Simulation summary

Calculations on BiKO$_{6}$Ti$_{2}$ [Pmm2] with hybrid DFT (HSE06) yield a D$_{calc}$ of 5.428 g/cm^3, an average nearest-neighbour interatomic distance of 1.974 Å, a lattice parameter a of 3.758 Å, a b-axis lattice constant of 7.606 Å, a lattice parameter c of 4.708 Å and an average nearest-neighbor distance at the 4-coordinate K site of 2.803 Å. When K0.5Bi0.5TiO3 (alloy, tetragonal, P4mm) is measured, the density is 5.77 g/cm³ (ceramic, 298 K, X-ray density, powder XRD Rietveld).
Calculations on CaNbP [P4/nmm] with DFT (r2SCAN) yield a D$_{calc}$ of 4.511 g/cm^3, an average nearest-neighbour interatomic distance of 2.760 Å, a lattice parameter a of 3.975 Å, a lattice parameter c of 7.641 Å and an average nearest-neighbor distance at the 8-coordinate Nb site of 2.735 Å.
Calculations on YScB4 [Pmmm] (1 + 1 superlattice) with DFT (r2SCAN) yield a D$_{calc}$ of 4.401 g/cm^3, an average nearest-neighbour interatomic distance of 2.084 Å, a lattice parameter a of 3.220 Å, a b-axis lattice constant of 3.704 Å, a lattice parameter c of 5.604 Å and a mean Sc–neighbor distance (12 nearest neighbors) of 2.603 Å.
With DFT (r2SCAN), we obtain for Mg3CdSe4 [P-43m] a D$_{calc}$ of 3.879 g/cm^3, an average nearest-neighbour interatomic distance of 2.582 Å, a lattice parameter a of 5.987 Å, a mean Mg–neighbor distance (4 nearest neighbors) of 2.572 Å and a mean Cd–neighbor distance (4 nearest neighbors) of 2.656 Å.
Calculations on HfNb2Au9 [P-3m1] with DFT (r2SCAN) yield a D$_{calc}$ of 16.39 g/cm^3, a lattice parameter a of 5.904 Å and an average nearest-neighbor distance at the 12-coordinate Hf site of 2.950 Å.
With DFT (r2SCAN), we obtain for Au$_{3}$Mg$_{2}$Sb [P-3m1] a D$_{calc}$ of 10.83 g/cm^3, an average nearest-neighbour interatomic distance of 2.808 Å, a lattice parameter a of 4.581 Å, a lattice parameter c of 6.425 Å and an average distance from the Au site to the atoms in its nearest-neighbour shell of 3.148 Å.
With DFT (r2SCAN), we obtain for C$_{4}$MoSi$_{2}$W [P3m1] a D$_{calc}$ of 6.941 g/cm^3, an average nearest-neighbour interatomic distance of 1.921 Å, a lattice parameter a of 3.097 Å, a lattice parameter c of 11.06 Å and an average nearest-neighbor distance at the 4-coordinate Mo site of 2.044 Å.
Calculations on Cd$_{2}$InNaSe$_{4}$ [I-42m] with DFT (r2SCAN) yield a D$_{calc}$ of 4.751 g/cm^3, an average nearest-neighbour interatomic distance of 2.640 Å, a lattice parameter a of 6.332 Å, a lattice parameter c of 11.83 Å and a mean Se–neighbor distance (4 nearest neighbors) of 2.685 Å.
Calculations on MgTiZn [P4/nmm] with DFT (r2SCAN) yield a D$_{calc}$ of 4.353 g/cm^3, an average nearest-neighbour interatomic distance of 2.748 Å, a lattice parameter a of 3.181 Å, a lattice parameter c of 10.37 Å and an average nearest-neighbor distance at the 13-coordinate Ti site of 2.919 Å.
With DFT (r2SCAN), we obtain for Ge$_{2}$Pb$_{3}$Si$_{2}$Sn [C2] a D$_{calc}$ of 6.584 g/cm^3, an average nearest-neighbour interatomic distance of 2.579 Å, a lattice parameter a of 13.80 Å, a b-axis lattice constant of 6.204 Å, a lattice parameter c of 6.204 Å and a conventional unit cell angle β of 116.6 °.
Calculations on Re1 S2 Te2 Ti1 [P3m1] with r2SCAN+D3(BJ) yield a D$_{calc}$ of 6.857 g/cm^3, an average nearest-neighbour interatomic distance of 2.514 Å, a lattice parameter a of 3.483 Å, a lattice parameter c of 12.75 Å and an average nearest-neighbor distance at the 6-coordinate Re site of 2.547 Å.
With hybrid DFT (HSE06), we obtain for BBaN$_{3}$Sr$_{2}$ [P4/mmm] a D$_{calc}$ of 4.545 g/cm^3, an average nearest-neighbour interatomic distance of 2.017 Å, a lattice parameter a of 3.947 Å, a lattice parameter c of 8.569 Å and an average nearest-neighbor distance at the 6-coordinate Ba site of 2.839 Å.
Calculations on Co$_{2}$Ge$_{2}$Y [I4/mmm] with DFT (r2SCAN) yield a D$_{calc}$ of 7.533 g/cm^3, an average nearest-neighbour interatomic distance of 2.463 Å, a lattice parameter a of 3.924 Å, a lattice parameter c of 10.08 Å and an average nearest-neighbor distance at the 4-coordinate Co site of 2.313 Å. Measurements on it find a = 3.97, c = 10.06 Å (ThCr2Si2-type tetragonal, 300 K, powder x-ray diffraction).
Calculations on CsKCd2OSe2 [Cm] with hybrid DFT (HSE06) yield a D$_{calc}$ of 4.769 g/cm^3, an average nearest-neighbour interatomic distance of 2.536 Å, a lattice parameter a of 13.28 Å, a b-axis lattice constant of 4.326 Å, a lattice parameter c of 8.072 Å and a conventional unit cell angle β of 121.0 °.
With DFT (PBEsol), we obtain for ordered Hf$_{0.75}$Zr$_{0.25}$ [P-6m2] a D$_{calc}$ of 11.92 g/cm^3, an average nearest-neighbour interatomic distance of 3.101 Å, a lattice parameter a of 3.164 Å, a lattice parameter c of 10.07 Å and an average nearest-neighbor distance at the 12-coordinate Hf site of 3.134 Å.
With DFT (r2SCAN), we obtain for Mg4Hg2Se4TeS [Cm] a D$_{calc}$ of 4.857 g/cm^3, an average nearest-neighbour interatomic distance of 2.581 Å, a lattice parameter a of 15.79 Å, a b-axis lattice constant of 4.301 Å, a lattice parameter c of 10.17 Å and a conventional unit cell angle β of 105.5 °.
Calculations on BaZnSi3 [I-4m2] with DFT (r2SCAN) yield a D$_{calc}$ of 4.631 g/cm^3, an average nearest-neighbour interatomic distance of 2.692 Å, a lattice parameter a of 4.668 Å, a lattice parameter c of 9.445 Å and an average distance from the Si site to the atoms in its nearest-neighbour shell of 2.574 Å.
Calculations on MoSe$_{4}$Ti [P-6m2] with r2SCAN+rVV10 yield a D$_{calc}$ of 5.940 g/cm^3, an average nearest-neighbour interatomic distance of 2.544 Å, a lattice parameter a of 3.390 Å, a lattice parameter c of 12.91 Å and an average nearest-neighbor distance at the 6-coordinate Ti site of 2.543 Å.
With DFT (r2SCAN), we obtain for Al$_{2}$Nb$_{2}$Ru$_{5}$Ti [P4/mmm] a D$_{calc}$ of 9.040 g/cm^3, an average nearest-neighbour interatomic distance of 2.629 Å, a lattice parameter a of 3.090 Å, a lattice parameter c of 15.26 Å and an average nearest-neighbor distance at the 14-coordinate Nb site of 2.867 Å.
With r2SCAN+D3(BJ), we obtain for Bi$_{4}$Ga$_{3}$InS$_{4}$ [P1] a D$_{calc}$ of 6.398 g/cm^3, an average nearest-neighbour interatomic distance of 2.507 Å, a lattice parameter a of 6.377 Å, a b-axis lattice constant of 7.869 Å, a lattice parameter c of 7.943 Å and a mean In–neighbor distance (4 nearest neighbors) of 2.642 Å.
With DFT (r2SCAN), we obtain for Ge$_{2}$Ni$_{2}$PdW [P4mm] a D$_{calc}$ of 11.29 g/cm^3, an average nearest-neighbour interatomic distance of 2.421 Å, a lattice parameter a of 3.613 Å, a lattice parameter c of 6.230 Å and an average nearest-neighbor distance at the 9-coordinate W site of 2.678 Å.
Calculations on ordered BaSe$_{0.5}$Te$_{0.5}$ [P4/mmm] with hybrid DFT (HSE06) yield a D$_{calc}$ of 4.969 g/cm^3, an average nearest-neighbour interatomic distance of 3.425 Å, a lattice parameter a of 4.844 Å, a lattice parameter c of 6.854 Å and a minimum nearest-neighbour distance for Ba of 3.425 Å.
With hybrid DFT (HSE06), we obtain for LaLuSe2F2 [Amm2] a D$_{calc}$ of 5.904 g/cm^3, an average nearest-neighbour interatomic distance of 2.494 Å, a mean Lu–neighbor distance (3 nearest neighbors) of 2.279 Å and a mean La–neighbor distance (3 nearest neighbors) of 2.452 Å.
With DFT (PBEsol), we obtain for Cd2Al [P-62m] a D$_{calc}$ of 6.878 g/cm^3, an average nearest-neighbour interatomic distance of 2.839 Å, a lattice parameter a of 8.613 Å, a lattice parameter c of 2.839 Å and an average distance from the Cd site to the atoms in its nearest-neighbour shell of 3.108 Å.